Calculated properties

Within DFT (PBEsol), NiZrO3 [R-3] (+1% biaxial strain in the (10-10) plane) is found to have a mean atomic volume of 11 Å^3/atom. Within DFT-LDA, Ga2In2PAs3 [R3m] is found to have a mean atomic volume of 24 Å^3/atom. intermetallic Ca2AgGa [Fm-3m] was studied in DFT (PBEsol), where its mean atomic volume equals 24 Å^3/atom. Within DFT (PBEsol), Cu2InGaS4 (copper indium gallium sulfide) [I-4] (uniaxial [110] strain of -1.5%) is found to have a mean atomic volume of 19 Å^3/atom. Within DFT-LDA, Cs2AgCl7 (cesium silver chloride) [I4/mmm] (uniaxial [001] strain of +2.4%) is found to have a mean atomic volume of 28 Å^3/atom. Within r2SCAN meta-GGA, Ti2PtPdSi2 (titanium platinum palladium silicide) [Pmn2_1] is found to have a mean atomic volume of 15 Å^3/atom. Within r2SCAN meta-GGA, AlGa2P2As [P3m1] is found to have a mean atomic volume of 21 Å^3/atom. Within DFT-LDA, Ta2MoPt [Fm-3m] is found to have a mean atomic volume of 16 Å^3/atom. Within PET-OMat-S (machine-learned potential), RuPd2NiGe2 (ruthenium palladium nickel germanide) [P-4m2] is found to have a mean atomic volume of 15 Å^3/atom. Within r²SCAN+D3(BJ), Cs6B2SO5 [Pm] is found to have a mean atomic volume of 32 Å^3/atom. Within PET-MAD-S 1.6 (machine-learned potential), Zn3Hg2S4Se [I-4m2] is found to have a mean atomic volume of 23 Å^3/atom. intermetallic PdGaSn [F-43m] was studied in MS-B86bl, where its mean atomic volume equals 20 Å^3/atom. Within MS-PBEl, HfTiVN3 (hafnium titanium vanadium nitride) [P3m1] (+1.6% (0001) biaxial strain) is found to have a mean atomic volume of 10 Å^3/atom. SnCs2Br2Cl2I2 [Fmmm] was studied in r2SCAN meta-GGA, where its mean atomic volume equals 39 Å^3/atom. Within rigid-ion Morse (force field), SrCoO2 [P3121] is found to have a mean atomic volume of 16 Å^3/atom. intermetallic ScIn [P4/mmm] was studied in r²SCAN+SOC, where its mean atomic volume equals 22 Å^3/atom. Experimentally, KLiTe (P4/nmm) has a volume of 30.12 Å³/atom (diffraction). Within DFT (PBEsol), KLiTe [P-6m2] is found to have a mean atomic volume of 31 Å^3/atom. Ga2BAs3 [I-4m2] (+1.5% (001) biaxial strain) was studied in r2SCAN meta-GGA, where its mean atomic volume equals 20 Å^3/atom. Within HISS, Gd3ScO [Pm-3m] (+1.2% biaxial strain in the (001) plane) (remark: not the ground state) is found to have a mean atomic volume of 25 Å^3/atom. BeCu2Br4 (beryllium copper bromide) [I-42m] was studied in MACE-MPA-0 (machine-learned potential), where its mean atomic volume equals 25 Å^3/atom. Within N12, GaIn2NAs2 [P3m1] is found to have a mean atomic volume of 22 Å^3/atom. Within PET-MAD-S 1.6 (machine-learned potential), CsScS2 (cesium scandium sulfide) [P6_3/mmc] (external pressure of 3 GPa) is found to have a mean atomic volume of 25 Å^3/atom. Within PET-OMat-S+D3(BJ) (machine-learned potential), Sr2OsH6 [Fm-3m] is found to have a mean atomic volume of 12 Å^3/atom. Within r2SCAN meta-GGA, V5Ge (vanadium germanide) [Cmmm] (external pressure of 15 GPa) is found to have a mean atomic volume of 12 Å^3/atom. Within PET-OMAD-S (machine-learned potential), AuSbSn [P4/nmm] (remark: doubtful: it relaxed to a cell whose proportions differ from the given one's by over 8%) is found to have a mean atomic volume of 24 Å^3/atom. Within r2SCAN meta-GGA, CdMg2S2Se [Cmc21] is found to have a mean atomic volume of 25 Å^3/atom. Experimentally, CdCu2SiS4 (Pmn21) at ambient pressure has a volume of 19.24 Å³/atom (diffraction). Within HSE06 hybrid DFT, CdCu2SiS4 [Pmn2_1] (external pressure of 5 GPa) is found to have a mean atomic volume of 18 Å^3/atom. Experimentally, Cu2SnS3 (Cc) at ambient pressure has a volume of 20.06 Å³/atom (293 K, diffraction). Within r2SCAN meta-GGA, monoclinic dicopper tin trisulfide (external pressure of 6 GPa) is found to have a mean atomic volume of 19 Å^3/atom. barium orthogermanate [I4/mmm] was studied in r²SCAN+D3(BJ)-ATM, where its mean atomic volume equals 15 Å^3/atom. Within MACE-MPA-0 (machine-learned potential), HfIn3N4 (hafnium indium nitride) [Pm-3m] is found to have a mean atomic volume of 13 Å^3/atom. Experiment gives Bi2LaO4I (P4/mmm) a volume of 19.32 Å³/atom (diffraction). Bi2LaO4I [P4/mmm] was studied in DFT (PBEsol), where its mean atomic volume equals 19 Å^3/atom. Within DFT-LDA, NOClF4 [I4cm] (at 4.5 GPa) is found to have a mean atomic volume of 11 Å^3/atom.